Computed values

Formula & Space group & Case & measured & Functional & Remark & Result \\
\hline
AlGaSb$_{2}$ & No. 12 & -1% biaxial strain in the (001) plane & - & DFT (r2SCAN) & - & half-trace of the in-plane stress tensor (compression negative) -1.050 GPa \\
CrSnTe3 & - & sheet & - & MS2 & - & ionization potential (IP) 5.0 eV \\
open-framework silicon (Si24) & - & - & Si (Fd-3m): volume = 20.02 Å³/atom (diffraction) & Tersoff (force field) & - & volume per atom 22 Å3/atom \\
Zr$_{2}$PbSrO$_{6}$ & No. 121 & - & - & WC & doubtful & average electron effective mass 0.50 m₀ \\
L21 Co$_{2}$MnSi & - & - & saturation moment per atom = 1.24 μB (L2_1) & DFT (PBE) & - & magnetic moment per atom 1.2 μB/atom \\
GST124 & No. 166 & +1% biaxial strain in the (0001) plane, other dimensions held & - & WC & doubtful & density of states within about 0.2 eV of the Fermi energy 0.341 states/eV per atom \\
BiSbI$_{6}$ & - & 2D sheet & - & WC & - & ionization potential (IP) 6.2 eV \\
TiCa$_{2}$GeN$_{4}$ & No. 82 & -3% biaxial strain in the (001) plane, other dimensions held & - & DFT (PBEsol) & - & half-trace of the in-plane stress tensor (compression negative) -11.85 GPa \\
Ni4TiSiO8 & F-43m & +1.6% uniaxial strain along [001] & - & SevenNet-l3i5 (machine-learned potential) & - & volume per atom 10 Å3/atom \\
MoWO$_{4}$ & No. 164 & - & - & PBE+D3(BJ) & - & computed smallest direct gap 1.226 eV \\
Sn$_{2}$S$_{3}$Se & No. 26 & +2% uniaxial strain along [010] & - & PBE+D3(BJ) & - & volume per atom 24 Å3/atom \\
CuPt-ordered InGaSb$_{2}$ & No. 160 & - & - & DFT (PBEsol) & - & volume per atom 32 Å3/atom \\
NiLaSi & No. 109 & -3% biaxial strain in the (001) plane & - & DFT (LDA) & - & relative change in the (001) interplanar spacing 3.282 % \\
AlScSb$_{2}$ & No. 156 & - & - & DFT (LDA) & - & C$_{33}$ 84.22 GPa; C$_{44}$ 3.83 GPa; Poisson's ratio (Hill) 0.413; longitudinal sound velocity v$_{l}$ (polycrystalline) 3.842 km s⁻¹; polycrystalline shear wave velocity 1.477 km s⁻¹; elastic Debye temperature θ$_{D}$ 158.5 K \\
PbLi$_{3}$ & No. 225 & - & - & DFT (PBEsol) & - & C$_{44}$ 33.90 GPa; Poisson's ratio (Hill) 0.228 \\
titanium orthosilicate & No. 65 & on the lattice of GeSiO4 & - & DFT (PBEsol) & - & elastic Debye temperature θ$_{D}$ 848.4 K \\
BaAl2SnO6 & I-42m & - & - & DFT (r2SCAN) & - & average electron effective mass 0.32 m₀ \\
VNaKF$_{6}$ & No. 216 & -2% biaxial strain in the (001) plane & - & DFT (PBEsol) & - & magnetic moment per atom 0.1 μB/atom \\
CuAu-ordered InAlAs$_{2}$ & No. 115 & +2.4% biaxial strain in the (001) plane, other dimensions held & - & DFT (PBE) & - & average electron effective mass 0.04 m₀ \\
V$_{2}$Nb$_{3}$CN$_{4}$ & No. 38 & - & - & MS2 & doubtful: it includes the strain energy of another functional's geometry & E$_{f}$ -1.0 eV atom⁻¹ \\
Zr$_{2}$PbBaO$_{6}$ & No. 123 & - & - & DFT (PBEsol) & - & ρ 7.201 g/cm3; average distance from each atom to its closest neighbor 2.245 angstrom; unit-cell edge length a 4.158 angstrom; length of lattice vector c 8.310 angstrom; average of the 6 shortest interatomic distances from the Zr site 2.078 angstrom \\
zinc-blende AlP & F-43m & - & a = 5.451 Å (cubic), density = 2.424 g/cm³ (zincblende, calculated from unit cell) & DFT (PBEsol) & - & unit-cell edge length a 5.476 angstrom; ρ 2.344 g/cm3; average distance from each atom to its closest neighbor 2.371 angstrom; minimum distance from P to its nearest neighbors 2.371 angstrom; longest P bond length in the first coordination shell 2.371 angstrom \\
NbMo3O8 & C2/m & - & - & SCAN & doubtful: it includes the strain energy of another functional's geometry & E$_{f}$ -2.2 eV atom⁻¹ \\
Co2Pd3Si10 & I4/mmm & +0.8% biaxial strain in the (001) plane & - & DFT (PBEsol) & - & computed bandgap 0.0 eV \\